Calculated properties

Calculations on LiSmTeSe (R3m) (1/1 superlattice) with DFT-PBEsol yield a mean atomic volume of 25.7 Å³/atom. Calculations on ordered GeS0.25Se0.75 (Pm) with rev-vdW-DF2 yield a mean atomic volume of 23.0 Å³/atom. Calculations on ordered Mo0.5W0.5N (P-6m2) (1/1 superlattice) with DFT (LDA) yield a mean atomic volume of 9.8 Å³/atom. Calculations on MoPdCoNiGe2 (P4mm) (1/1 superlattice) with DFT (r2SCAN) yield a mean atomic volume of 13.5 Å³/atom. With r2SCAN+rVV10, we obtain for CrHfCN (I-4m2) (1/1 superlattice) a mean atomic volume of 10.7 Å³/atom. With DFT-PBEsol, we obtain for Ba2CaMgCd2Sb2As2 (Cm) a mean atomic volume of 28.8 Å³/atom. Calculations on Sc2HfTiRu2Co2 (P4mm) (1 + 1 superlattice) with DFT-PBEsol yield a mean atomic volume of 14.9 Å³/atom. With hybrid DFT (HSE06), we obtain for BaLi2O2 (I41/amd) a mean atomic volume of 15.7 Å³/atom. With DFT-PBEsol, we obtain for ordered Sc0.5In0.5N (Pmn21) (2/2 superlattice) a mean atomic volume of 14.8 Å³/atom. With PET-MAD-S 1.6 (machine-learned potential), we obtain for Na2SrCaSb2 (P-4m2) (2 + 2 superlattice) a mean atomic volume of 34.9 Å³/atom. With MACE-MPA-0+D3(BJ) (machine-learned potential), we obtain for K2CeI5Br (Cm) a mean atomic volume of 41.4 Å³/atom. With MACE-MPA-0 (machine-learned potential), we obtain for AgAuAl2 (Pm) (1/1 superlattice) a mean atomic volume of 17.4 Å³/atom. Calculations on LiLuPdGe (F-43m) with DFT (r2SCAN) yield a mean atomic volume of 16.4 Å³/atom. Calculations on Pd2CuNiIn4Bi2 (P3m1) (2 + 2 superlattice) with MACE-MPA-0 (machine-learned potential) yield a mean atomic volume of 21.5 Å³/atom. With DFT (r2SCAN), we obtain for TiTaCo (Fmmm) a mean atomic volume of 15.0 Å³/atom. Calculations on 3R-CuAlO2 with DFT-PBEsol yield a mean atomic volume of 9.9 Å³/atom. Experimentally, it has a volume of 10.04 Å³/atom (diffraction). With DFT-PBEsol, we obtain for Ta2Pd5Ir5 (P2/c) (2/2 superlattice) a mean atomic volume of 14.7 Å³/atom. Calculations on GdNiGe (P63/mmc) with PET-OMat-S (machine-learned potential) (remark: doubtful: it relaxed to a cell whose proportions differ from the given one's by over 8%) yield a mean atomic volume of 19.1 Å³/atom. Calculations on V2Co3Rh3 (R-3m) (1/1 superlattice) with SevenNet-l3i5 (machine-learned potential) yield a mean atomic volume of 12.7 Å³/atom. Calculations on YSn (Cmcm) with DFT-PBEsol yield a mean atomic volume of 26.6 Å³/atom. Calculations on AuF2 (Immm) with DFT (LDA) yield a mean atomic volume of 14.5 Å³/atom. Calculations on NbCo2Ga (Fm-3m) with DFT-PBEsol yield a mean atomic volume of 12.7 Å³/atom. When it is measured, the volume is 13.17 Å³/atom (diffraction). With DFT-PBEsol, we obtain for MgCdC3 (P2/m) (1/1 superlattice) a mean atomic volume of 12.0 Å³/atom. With hybrid DFT (HSE06), we obtain for Ag2ScInS4 (I-4) (1 + 1 superlattice) a mean atomic volume of 24.6 Å³/atom.